delafossite copper tantalum nitride by DFT-PBE → cell volume per atom 12.6 Å3/atom [observed: volume = 12.38 Å³/atom (293 K, diffraction)]
Rb₂SeBr₆ (Fm3̄m, no. 225) by DFT-PBE → cell volume per atom 35.8 Å3/atom
ordered W₀.₅Mo₀.₅S₂ (P6̄m2, no. 187) by GFN1-xTB (tight binding) (remark: doubtful: it relaxed to a cell whose proportions differ from the given one's by over 8%) → cell volume per atom 17.3 Å3/atom
FeMnSe₂ (P4̄m2, no. 115) by rev-vdW-DF2 → cell volume per atom 18.1 Å3/atom
Al₂GaInSc₈N₁₂ (P1̄, no. 2) by DFT-PBE → cell volume per atom 11.0 Å3/atom
AlTi₃HfN₃ (P6̄m2, no. 187), -1% uniaxial strain along [11-20] by DFT-PBEsol → cell volume per atom 11.6 Å3/atom
GeS (F-43m) by rVV10 → cell volume per atom 28.5 Å3/atom [observed: GeS (Pnma): volume = 20.54 Å³/atom (diffraction)]
TiSiC₂ (P3m1, no. 156) by MACE-MPA-0 (machine-learned potential) → cell volume per atom 11.9 Å3/atom
wurtzite indium phosphide (P6₃mc, no. 186) by DFT-PBE → cell volume per atom 26.4 Å3/atom [observed: InP (F-43m): volume = 25.27 Å³/atom (diffraction)]
ordered Ag₂Sb₀.₅As₀.₅ (P4mm, no. 99), +1.5% uniaxial strain along [100] by PET-OMat-S (machine-learned potential) → cell volume per atom 20.5 Å3/atom
PbZn4S4Se (R3m) by DFT-PBEsol → cell volume per atom 22.2 Å3/atom
ordered In₀.₆₂₅Al₀.₃₇₅N (P3m1, no. 156), -0.8% biaxial strain in the (0001) plane by PET-OMat-S (machine-learned potential) → cell volume per atom 13.8 Å3/atom